indium hafnium zirconium silicide In2HfZrSi2 (P-3m1), under 2 GPa by DFT-PBE → mean atomic volume 19.1 Å³/atom
Si5Ge3 (P-43m), -2.25% axial strain along [110] at fixed cross-section by SevenNet-0 (machine-learned potential) (remark: without LO-TO splitting) → highest phonon wavenumber at q = 0 (without LO–TO splitting) 379 cm^-1
Cd6S3Se2Te (P3m1) by DFT-PBE → heat of formation -0.59 eV per atom
Pb4S2SeTe (Pm), +2.25% biaxial strain in the (100) plane by rev-vdW-DF2 → mean atomic volume 30.3 Å³/atom
LaOCl (P4/nmm) by DFT-PBEsol → lattice constant a 4.071 Å, lattice parameter c 6.839 Å, theoretical density 5.578 g/cm3, mean nearest-neighbor separation 2.612 Å [experiment: a = 4.119, c = 6.883 Å (PbFCl type), density = 5.41 g/cm³ (PbFCl type, X-ray density from lattice constants, X-ray diffraction)]
Ti-Mo-Co compound Ti2MoCo (P4/mmm) by MACE-MPA-0 (machine-learned potential) (remark: without LO-TO splitting) → highest phonon wavenumber at q = 0 (without LO–TO splitting) 279 cm^-1
FeCoF4 (Cmmm), -1.6% uniaxial strain along [010] by DFT-PBE → total magnetic moment per atom 0.21 Bohr magnetons per atom
AlN (P63/mmc) by DFT (LDA) → heat of formation -1.43 eV per atom [experiment: AlN (P63mc): formation enthalpy = -318 kJ/mol, or -1.648 eV/atom (298.15 K)]
Y2ScAlO6 (P-6m2) by DFT-PBEsol → ε(0) 18.6
zinc manganese selenide ZnMn2Se4 (Fd-3m), under biaxial strain of +2.4% in the (001) plane, other dimensions fixed by DFT-PBE → mean nearest-neighbor separation 2.549 Å, d_min(Se–first shell) 2.532 Å, maximum first-shell Se–neighbour separation r_max 2.625 Å
AuInSTe (R3m) by DFT-PBE → mean atomic volume 29.6 Å³/atom
Ir-Cu-Al compound IrCuAl6 (P-6m2), under 1.5 GPa by optB88-vdW → density of states within about 0.2 eV of the Fermi energy 0.331 states/eV per atom
zirconium hafnium oxide ZrHfO4 (P-4m2), (001)-plane biaxial strain: +2% by PET-MAD-S 1.6 (machine-learned potential) (remark: without LO-TO splitting) → highest phonon wavenumber at q = 0 (without LO–TO splitting) 638 cm^-1
hafnium zirconium titanium nitride Hf3ZrTiN5 (Imm2), +6.75% shear, axes [010] and [100] by DFT (LDA) → calculated energy gap 0.00 eV
In3P2As (P3m1), (0001)-plane biaxial strain: +1% by SevenNet-0 (machine-learned potential) → strain-induced change in total energy 1.725 meV/atom, ⟨σ_∥⟩ (tension positive) 0.974 GPa
calcite-type ScBO3 (R-3c) by DFT-PBE → bulk modulus B_0 160 GPa [experiment: bulk modulus = 166 GPa (synchrotron powder XRD in a diamond anvil cell at room temperature)]
potassium lanthanum iodide K3LaI6 (Fm-3m) by HSE06@PBE → calculated energy gap 4.03 eV
Pb5STe4 (I4/mmm), at 4.5 GPa by GFN1-xTB (tight binding) → mean atomic volume 27.4 Å³/atom
Sc2AlN3 (P-3m1), -0.8% uniaxial strain along [0001] by DFT-PBEsol → strain-induced change in total energy 0.974 meV/atom, uniaxial stress σ (positive in tension) -3.592 GPa
strontium iron niobium oxide Sr2FeNbO6 (P4/mmm), in the Sr2AlNbO6 lattice by DFT-PBE → density of states within about 0.2 eV of the Fermi energy 0.286 states/eV per atom, spin polarization around the Fermi energy -43.04 %, maximum spin magnetic moment on a single atom 2.593 μ_B
yttrium scandium aluminum nitride YScAl2N4 (P2/m) by optB88-vdW → heat of formation -1.62 eV per atom
Ge5Si3 (P3m1), -2.4% uniaxial strain along [11-20] by Tersoff (force field) (remark: without LO-TO splitting) → highest phonon wavenumber at q = 0 (without LO–TO splitting) 513 cm^-1
alpha-Zr (P63/mmc) by DFT-PBEsol → lowest ω_opt(Γ) (< 0 if imaginary) 67.77 cm^-1
lead tin titanium oxide Pb2SnTiO6 (P4/mmm), under 12 GPa by DFT-PBEsol → lattice constant a 5.536 Å, lattice parameter c 3.933 Å, theoretical density 9.325 g/cm3, mean nearest-neighbor separation 2.097 Å, d_min(Sn–first shell) 1.967 Å, maximum first-shell Sn–neighbour separation r_max 2.007 Å